Computed values

Formula	Symmetry	experimental value	Functional	Formation energy [eV/atom]
Al2SbF	P-6m2	-	DFT (LDA)	-0.7
Zr3Sr2BaO9	P4/mmm	-	AM05	-3.5
PdAu3	Pmmn	PdAu3 (alloy, Fm-3m): formation enthalpy -32 kJ/mol (298 K, direct reaction calorimetry)	DFT (r2SCAN)	-0.1
Ni4ZrCaGe4	C2/m	-	DFT-PBEsol	-0.6
SiO2	Pna21	SiO2 (alpha, P3121): formation enthalpy -910.94 kJ/mol, or -3.1471 eV/atom (298 K)	DFT-PBE	-2.8
Sn2Zn2Se3Te	P4/mmm	-	SevenNet-0 (machine-learned potential)	-0.3
NbHfN2	P-6m2	-	PET-MAD-S 1.6 (machine-learned potential)	-1.6
SnMgGe2N4	Cm	-	SevenNet-0 (machine-learned potential)	-0.1
Al3AgNi3Fe	P4mm	-	WC	-0.4
IrSr2O2S2	I4/mmm	-	MACE-MPA-0 (machine-learned potential)	-1.6
CdZn3S4	P3m1	-	DFT-PBEsol	-0.7
ordered In0.4Ga0.6Sb	C2	-	SevenNet-l3i5 (machine-learned potential)	-0.1